First-principles data

| Crystal | Symmetry | Case | expt. | Theory | Remark | Net magnetic moment [μB/atom] |
|---|---|---|---|---|---|---|
| Al4 Co1 U1 | P6̄2m | +2% uniaxial strain along [0001] | - | DFT (r2SCAN) | doubtful | 0.38 |
| VAu6Zn | P4/mmm | - | - | WC | - | 0.00 |
| CaCu5-type YCo₅ | - | +1% uniaxial strain along [11-20] | unstrained YCo5 (P6/mmm): saturation moment per atom 1.388 μB | DFT (PBEsol) | - | 1.14 |
| Np1 S1 | Fm3̄m | - | - | DFT (PBEsol) | - | 1.87 |
| Eu1 I3 | P6₃/m | - | - | DFT (PBEsol) | - | 1.51 |
| Co1 Ga1 Lu1 O4 | Cm | at 3 GPa | - | DFT (r2SCAN) | - | 0.00 |
| Co3 Ni4 Pd1 | P2/m | - | - | hybrid DFT (HSE06) | - | 1.16 |
| MoMnCrO6 | P312 | - | - | hybrid DFT (HSE06) | not the ground state | 0.78 |
| F6 Hg1 Mn1 | C2/m | - | - | DFT-LDA | - | 0.38 |
| KReBr6 | R-3 | - | - | r2SCAN+SOC | - | 0.24 |
| Ni4Pt3 | Imm2 | - | - | DFT (PBEsol) | - | 0.53 |
| Co6 Ta1 Ti5 | Cmmm | at 20 GPa | - | WC | - | 0.00 |
| Br5 Cl1 Cr1 Cs2 | I4mm | -1.2% biaxial strain in the (001) plane | - | DFT (PBEsol) | - | 0.23 |
| Sc2ZrTiCo4 | P4/mmm | +3.6% biaxial strain in the (100) plane | - | BEEF-vdW | - | 0.27 |
| Ca2 Cr1 O4 | I4/mmm | +4.5% shear strain between [110] and [001] | - | LAK | - | 0.29 |
| Fe11 Si1 | Cmmm | at 6 GPa | - | DFT (PBEsol) | - | 1.87 |